Simulation summary

## β-CoAl
MACE-MPA-0 (machine-learned potential) results
volume: 11.6 Å³/atom

## α-quartz SiO2 (space group P3121)
non-SCC DFTB (tight binding) results
volume: 12.3 Å³/atom
expt.: volume = 12.58 Å³/atom (diffraction)

## Sn3GeO8 (space group Immm, No. 71)
GGA-PBEsol results
density: 6.691 g/cm³
mean distance to the nearest neighbour: 1.969 Å
lattice constant a: 6.270 Å
lattice constant b: 6.631 Å
lattice constant c: 6.646 Å
mean distance from Sn to its 6 nearest neighbours: 2.062 Å

## LaNbS4 (space group C2/c)
r²SCAN results
density: 4.227 g/cm³
mean distance to the nearest neighbour: 2.457 Å
lattice constant a: 8.174 Å
lattice constant b: 13.84 Å
lattice constant c: 6.213 Å
β of the conventional cell: 126.4 °

## Pt2Ga3 (space group P-3m1, No. 164)
GGA-PBEsol results
elastic constant C33: 234.4 GPa
elastic constant C44: 49.17 GPa
Poisson's ratio (Hill average): 0.366
longitudinal speed of sound in a polycrystal: 4.170 km/s
transverse speed of sound in a polycrystal: 1.915 km/s
elastic Debye temperature: 253.5 K

## CaS (space group Fm-3m, No. 225), on the lattice of SrS
GGA-PBEsol results
mean distance to the nearest neighbour: 2.989 Å
mean distance from the Ca site to its 6 nearest neighbours: 2.989 Å

## In2AlN3 (space group P-3m1), +2.4% uniaxial strain along [0001]
GGA-PBE results
volume: 11.7 Å³/atom

## cubic TiC
DFT-LDA results
volume: 9.6 Å³/atom
expt.: volume = 10.13 Å³/atom (diffraction)

## Mg3ZnO4 (space group P4/mmm, No. 123)
GGA-PBE results
calculated band gap: 2.66 eV

## SnGeSi4 (space group I-4m2, No. 119), +1.5% biaxial strain in the (001) plane
PET-OMAD-S (machine-learned potential) results
volume: 22.8 Å³/atom

## B1 NbC
DFT-LDA results
remark: without LO-TO splitting
highest zone-center phonon frequency: 553 cm-1
expt.: zone-centre TO phonon = 17 THz (zone-centre optical mode, TO and LO not distinguished)

## LiBiSe2 (space group R-3m, No. 166)
GGA-PBEsol results
mean electron effective mass: 0.17 m_e